DFT results

Q: What does DFT (PBEsol) give for Pt3Ni2Al in Cmmm?
A: The average volume per atom is 13.2 Å^3/atom.

Q: What does SevenNet-l3i5 (machine-learned potential) give for orthorhombic Ta3NbSi3 in Cmcm?
A: The average volume per atom is 16.0 Å^3/atom.

Task: estimate the SevenNet-l3i5 (machine-learned potential) result for NaCdSbS3 in C2/c.
Answer: average volume per atom 24.3 Å^3/atom

Task: estimate the DFT (PBEsol) result for orthorhombic Ca2Pb in Pnma.
Answer: average volume per atom 30.7 Å^3/atom

Q: What does HSE06 hybrid DFT give for orthorhombic InAl2N3 in Imm2?
A: The average volume per atom is 11.8 Å^3/atom.

Task: estimate the r²SCAN+rVV10 result for Y5Ru4Ni in P4/mmm.
Answer: average volume per atom 19.2 Å^3/atom

Q: What does DFT (PBEsol) give for orthorhombic Ti2Co3Cu3 in Fmmm?
A: The average volume per atom is 11.6 Å^3/atom.

Task: estimate the HSE06 hybrid DFT result for Cd2Zn3S2Se3 in R3m.
Answer: average volume per atom 24.1 Å^3/atom

Task: estimate the DFT (PBEsol) result for Cd4AlGa3As4S4 in R3m.
Answer: average volume per atom 23.6 Å^3/atom

Task: estimate the DFT (PBEsol) result for monoclinic Ta3Mo3C4N2 in P2.
Answer: average volume per atom 10.5 Å^3/atom

Task: estimate the r2SCAN meta-GGA result for orthorhombic CoIn2 in Fddd.
Answer: average volume per atom 18.0 Å^3/atom
As measured, CoIn2 (Fddd) has a volume of 18.46 Å³/atom (diffraction).

Q: What does PET-OMat-S (machine-learned potential) give for Co2PdNi in I-4m2?
A: The average volume per atom is 12.1 Å^3/atom.

Q: What does DFT (PBEsol) give for SnC2N4 in Pn-3m?
A: The average volume per atom is 27.7 Å^3/atom.

Task: estimate the r²SCAN+rVV10 result for ZrTi2V2N5 in I4/mmm.
Answer: average volume per atom 9.7 Å^3/atom

Task: estimate the r²SCAN+D3(BJ)+SOC result for monoclinic ScGaIn6Al2N10 in C2.
Answer: average volume per atom 13.7 Å^3/atom

Task: estimate the PET-OMat-S (machine-learned potential) result for pyrite-type FeTe2 in Pa-3.
Answer: average volume per atom 20.7 Å^3/atom
As measured, FeTe2 (Pnnm) has a volume of 21.44 Å³/atom (diffraction).